Simulation summary

Calculations on CrMoFe in Cmmm with r²SCAN (remark: doubtful) yield a formation energy of 0.20 eV/atom.
With r2SCAN+rVV10, we obtain for Ir₄Co₅ (110) in #139 (11.0 Å slab) a surface energy of 3.04 J/m2.
With optB86b-vdW, we obtain for Cd₂P₃I (010) in #15 (13.9 Å slab) a theoretical smallest direct gap of 0.202 eV. Experiment gives bulk Cd2P3I (Cc) a band gap of 1.83 eV.
Calculations on CuAg₃Al₄O₈ in #166 with GGA-PBEsol yield a bulk modulus of 173 GPa.
Calculations on a (100) film of SrZnAsF (about 8 Å thick) with vdW-DF2 yield an ionization energy of 3.91 eV.
With r2SCAN-L, we obtain for an As atom occupying a Sb lattice site in SrBeSbH in #156 (1 of 9 replaced) (remark: doubtful: it includes the strain energy of another functional's geometry) a substitution energy of -0.33 eV.
With MACE-MPA-0 (machine-learned potential), we obtain for CuInSn in P42/mmc an elastic constant C44 of 13.01 GPa, a Poisson's ratio (Hill average) of 0.371, a longitudinal speed of sound in a polycrystal of 3.280 km/s, a transverse speed of sound in a polycrystal of 1.487 km/s and an elastic Debye temperature of 176.6 K.
Calculations on the neutral O self-interstitial in Mg₃CdZn₃O₇ in #8 (28-atom supercell, referenced to the pure elements) with MS0 (remark: doubtful: it includes the strain energy of another functional's geometry) yield a formation energy of 1.06 eV.
With r²SCAN, we obtain for Ag₃Cu₇ (110) in #47 (8.1 Å slab) (remark: doubtful: the cells may differ in a second way, such as a distortion that only some of them made, so their differences needn't come from the stated change) a work function of 4.59 eV.
Calculations on the (010) surface of RbNa2AuO2 in Pnnm (10.1 Å film) with HSE yield a surface energy of 0.43 J/m2.
Calculations on a neutral Si vacancy in Nb5SiAs2 in C2/c (32-atom cell) with GGA-PBEsol (remark: doubtful: it relaxed to a cell whose proportions differ from the given one's by over 8%) yield a density of states within about 0.4 eV of the Fermi level of 0.561 states/eV per atom.
With r2SCAN+D3(BJ), we obtain for an atomically thin sheet of AlAsSiS in #156 (number of layers: 1) a cleavage energy of 0.27 J/m2.